| Formula | Space group | Case | Method | Remark | Result | experiment |
|---|---|---|---|---|---|---|
| BaPd$_2$Ga (10$\bar{1}$0) surface | R$\bar{3}$m | 7.6 Å slab | DFT-PBEsol | doubtful | density of states within about 0.2 eV of the Fermi level 0.662 states/eV per atom | - |
| NbPt$_3$Al$_2$ (101) surface | P4/mmm | 5.5 Å slab | PBEsol+DMFT | - | largest lasting moment of a d shell in the paramagnet 0.153 μB; largest instantaneous moment of a d shell 1.740 μB; mass enhancement of the quasiparticles 1.070 | - |
| monoclinic wolframite-type CuWO$_4$ | - | - | MACE-MPA-0 (machine-learned potential) | not the ground state | volume 12 Å³ per atom | CuWO4 (P-1): volume 11.02 Å³/atom (diffraction) |
| Y$_2$Co$_2$Zn (100) surface | Immm | 6.1 Å slab | DFT-PBEsol | - | density of states within about 0.2 eV of the Fermi level 1.014 states/eV per atom | - |
| In$_2$GeSiO$_7$ | Cm | $\mathrm{Va_{Ge}}$ (q = 0), 44-atom simulation cell | RS-DDH | - | calculated widest gap near the Fermi level 4.101 eV; calculated gap between filled and empty levels 4.101 eV; net spin moment of the cell 4 μB; largest spin moment on one atom 0.933 μB | - |
| Zn$_2$AlNO$_2$ (100) surface | Cmc2$_1$ | 9.5 Å slab | DFT-r2SCAN | - | ionization energy 5.8 eV | - |
| SrP2 | P21/c | Sb substituting for P (site 2 of 3), 1 in 24 | DFT-HSE06 | doubtful: it includes the strain energy of another functional's geometry | substitution energy 0.7 eV | - |
| YPt$_2$Al (11$\bar{2}$0) surface | R$\bar{3}$m | 6.5 Å slab | DFT-PBEsol | - | surface energy 1.6 J/m² | - |